Task: estimate the r2SCAN result for a (01-18)-oriented surface of NaSc2AsS2 (R-3m, no. 166).
Answer: specific surface energy 0.60 J/m²

Task: estimate the r2SCAN result for BiInO3 (R3c).
Answer: static k value 31.4
When BiInO3 (Pnma) is measured, the static permittivity is 45 (film, impedance analyser).

Task: estimate the r2SCAN result for Y3Zn2Al2Si4P (R3m, no. 160).
Answer: computed E_g 0.00 eV

Task: estimate the HSE06+D3 result for zinc-blende ScP.
Answer: computed E_g (direct) 2.38 eV, mass density 2.53 g cm⁻³ and formation energy ΔE_cp relative to the most competing phases 708 meV atom⁻¹
In the lab, ScP (Fm-3m) shows a band gap of 1.1 eV. In the lab, ScP (NaCl type, Fm-3m) shows a density of 3.365 g/cm³ (powder, x-ray density).